r2SCAN run on LaFe4P12 (Im-3) finished: elastic shear modulus = 130 GPa, modulus of elasticity = 309 GPa
r²SCAN+rVV10 run on KNbSe2 (P6_3/mmc) finished: elastic shear modulus = 43 GPa, modulus of elasticity = 106 GPa
r²SCAN+rVV10 run on CsSbO2 (C2/c) finished: elastic shear modulus = 14 GPa, modulus of elasticity = 37 GPa
r2SCAN run on LaBiAl2O6 (R3) finished: V/N = 10.9 Å³ per atom
r2SCAN run on Zr4VN (C2/c) finished: magnetic moment = 0.00 μ_B/atom
r2SCAN run on (10-14)-oriented Mn2Fe7Si3 surface (P3m1) finished: E_surf = 2.11 J m-2
r2SCAN run on CsCl-type TiCo finished: compression modulus = 161 GPa [experimental value: bulk modulus 154 GPa]
the study of a magnetic slab (r²SCAN) run on ZrCo4Zn (F-43m) finished: surface moment enhancement Δm of the element with the largest magnetic moment = 0.12 μ_B
r2SCAN run on barium platinate (P6_3cm) finished: V/N = 15.5 Å³ per atom
r²SCAN+U+rVV10 run on Mn13(As6O12)2(OH)14 (P-1) finished: V/N = 13.9 Å³ per atom
r2SCAN run on (110)-oriented Ni2ZnGe surface (Fm-3m), no spin finished: E_surf = 1.14 J m-2
r2SCAN run on (11-22)-oriented NaBeN surface (P6_3/mmc) finished: E_surf = 0.75 J m-2